First-principles data

r2SCAN+D4 gives Cu3PS4 (Pmn21) a volume of 16.9 Å³ per atom. Experiment gives it a volume of 17.52 Å³/atom (diffraction).
r2SCAN+rVV10 gives Zr2Ga3 (Fdd2, orthorhombic) a volume of 17.8 Å³ per atom. When it is measured, the volume is 17.85 Å³/atom (diffraction).
HSE06 predicts that ordered MgSe0.8S0.2 (Cmc21, orthorhombic) has a volume of 25.6 Å³ per atom.
r²SCAN predicts that HfCrAl (Amm2) has a volume of 16.9 Å³ per atom.
r²SCAN gives Hf4SiN3 (P63/mmc, hexagonal) a volume of 13.2 Å³ per atom.
r²SCAN predicts that Pr3Hg8 (R-3m, rhombohedral) has a volume of 25.2 Å³ per atom.
r²SCAN gives SrSmGa3O7 (Cmm2) a volume of 14.0 Å³ per atom.
r²SCAN gives Ba2ZnO3 (C2/c, monoclinic) a volume of 17.4 Å³ per atom. Measurements on Ba2ZnO3 (C2/c) find a volume of 17.36 Å³/atom (diffraction).
r²SCAN gives SnWO4 (Pna21, orthorhombic) a volume of 13.8 Å³ per atom. Experiment gives SnWO4 (Pnna) a volume of 13.65 Å³/atom (diffraction).
r2SCAN+rVV10 gives Ba4GaSn3 (Pmm2, orthorhombic) a volume of 38.3 Å³ per atom.
r2SCAN+rVV10 gives Tl2MnSnTe4 (I-42m, tetragonal) a volume of 32.1 Å³ per atom. In the lab, it shows a volume of 31.72 Å³/atom (175 K, diffraction).
r²SCAN gives ordered Zr0.5Ti1.5InN (P3m1, trigonal) a volume of 15.1 Å³ per atom.
r²SCAN predicts that DyYFe4 (F-43m, cubic) has a volume of 16.4 Å³ per atom.
HSE06 predicts that Ca2NdTaO6 (P21, monoclinic) has a volume of 13.4 Å³ per atom.
r²SCAN gives Fe2AlB2 MAB phase a volume of 9.0 Å³ per atom. Experimentally, it has a volume of 9.28 Å³/atom (diffraction).
r2SCAN+rVV10 gives LuBiSe2 (R-3m, rhombohedral) a volume of 29.3 Å³ per atom.